First-principles data

We ran B3LYP on NiSO4·H2O in C2/c and found that its calculated band gap is 5.25 eV.
When Cu2CoSnS4 in I-42m is calculated with PBE0, the calculated band gap is 2.39 eV.
When alpha-tricadmium diphosphide (at the r²SCAN equilibrium geometry) is calculated with DD-RSH-CAM with spin-orbit coupling, the calculated band gap is 0.58 eV. In the lab, it shows a band gap of 0.55 eV (bulk).
When δ-erbium sesquisulfide (at the r²SCAN equilibrium geometry) is calculated with HISS (remark: 4f levels left out), the calculated band gap is 2.72 eV. In the lab, it shows a band gap of 2.58 eV (monoclinic, single crystal).
We ran G0W0 from HSE06 on Rb2In2(Te4O10)(TeO3)2 in P-1 (at the r²SCAN equilibrium geometry) and found that its calculated band gap is 5.52 eV.
We ran HSEsol on Li2WO3(TeO3) in P2_1/c and found that its calculated band gap is 4.82 eV.
We ran DD-r²SCANH with spin-orbit coupling on CdSb-type zinc monoarsenide (at the r²SCAN equilibrium geometry) and found that its calculated band gap is 0.87 eV. As measured, it has a band gap of 0.9 eV (diffuse reflectance).
We ran r²SCAN with spin-orbit coupling on Tl2CdSnSe4 in I-42m (after r2SCAN+rVV10 structural relaxation) and found that its calculated band gap is 0.73 eV. When it is measured, the band gap is 1.39 eV (optical).
We ran vdW-DF3-opt2 on cubic perovskite cesium trichlorostannate and found that its calculated band gap is 0.75 eV. Experiment gives CsSnCl3 (Pm-3m) a band gap of 2.83 eV (cubic perovskite, powder, 300 K, UV-visible diffuse reflectance).
We ran hybrid DFT (HSE06) on trirutile zinc antimonate and found that its calculated band gap is 2.83 eV. Experimentally, it has an optical gap of 3.38 eV (the weak onset of a forbidden direct transition, at an unstated temperature, from a Tauc plot, on a single crystal).
When SrHI3O9 in P2_1/c (at the r²SCAN equilibrium geometry) is calculated with mTASK, the calculated band gap is 4.43 eV.
When roquesite (copper indium disulfide) (at the r²SCAN equilibrium geometry) is calculated with DD-RSH-CAM with spin-orbit coupling, the calculated band gap is 1.63 eV. In the lab, it shows a band gap of 1.5 eV (optical absorption and thermoreflectance).
When TmPO4 in I41/amd is calculated with AM05 (remark: 4f levels left out), the calculated band gap is 6.19 eV.
We ran PBE+D3 on β-potassium chromate(VI) and found that its calculated band gap is 2.97 eV.
When Ca10Ge16B6O51 in Pba2 is calculated with rVV10, the calculated band gap is 2.57 eV.
When CsBiGeS4 in P21/c (on the r2SCAN+rVV10 structure) is calculated with G0W0 from PBE, the calculated band gap is 2.77 eV. In experiments on CsBiGeS4 (monoclinic), the band gap is 2.28 eV.
When SrMgF4 (strontium magnesium tetrafluoride) in P2_1 is calculated with hybrid DFT (HSE06), the calculated band gap is 9.04 eV.
We ran optB88-vdW on Ni2Mo3O8 in P6_3mc and found that its calculated band gap is 0.15 eV. Experiment gives it a band gap of 1.7 eV (polar hexagonal A2Mo3O8 (kamiokite type), single crystal, optical transmittance).
We ran PBE0 on A15 V3Ge and found that its calculated band gap is 0.00 eV. Experiment gives it a band gap of 0 eV (a metal, no gap).
When wolframite indium orthotantalate in P2/c (at the r²SCAN equilibrium geometry) is calculated with r²SCAN+DMFT at 600 K, paramagnetic, the calculated band gap is 5.50 eV.
We ran QSGW with the vertex on InF3 (indium(III) fluoride) in R-3c (at the r²SCAN equilibrium geometry) and found that its calculated band gap is 9.83 eV. In the lab, it shows a band gap of 8.2 eV.
When ZrCl4 (zirconium(IV) chloride) in P2/c is calculated with PBE+D3, the calculated band gap is 3.58 eV.
When B1 cadmium(II) oxide is calculated with PBE+D3, the calculated band gap is 0.00 eV. In the lab, CdO (Fm-3m) shows an optical gap of 2.5 eV (direct).
When vacancy-ordered double perovskite cesium hexaiodotellurate (after r2SCAN+rVV10 structural relaxation) is calculated with G0W0 from r²SCAN, the calculated band gap is 2.22 eV. As measured, Cs2TeI6 (Fm-3m) has an optical gap of 1.52 eV (optical).
When zinc-blende gallium(III) phosphide in F-43m (at the r²SCAN equilibrium geometry) is calculated with hybrid DFT (HSE06), the calculated band gap is 2.27 eV. In the lab, it shows a band gap of 2.27 eV (zincblende, 300 K).
We ran mBJ on rock-salt neodymium mononitride (at the r²SCAN equilibrium geometry) (remark: 4f levels left out) and found that its calculated band gap is 0.72 eV.
When NiO in Fm-3m (on the r2SCAN+U structure) is calculated with LC-ωPBE, the calculated band gap is 9.64 eV. In experiments on it, the band gap is 3.6 eV (direct).
We ran r²SCAN+D3 on KSbSe2 in P-1 and found that its calculated band gap is 1.68 eV.
When K2Si4O9 (potassium tetrasilicate) in P6_3/m is calculated with DFT (PBE), the calculated band gap is 4.65 eV.
When germanium-I is calculated with DFT (PBE), the calculated band gap is 0.00 eV.
We ran optB88-vdW on delta-NaAsSe2 and found that its calculated band gap is 0.98 eV. Measurements on NaAsSe2 (Pc) find a band gap of 1.75 eV (powder, optical absorption edge).
When claudetite (diarsenic trioxide) (after r2SCAN+rVV10 structural relaxation) is calculated with hybrid DFT (HSE06), the calculated band gap is 5.02 eV. Experiment gives it a band gap of 4.0 eV (monoclinic).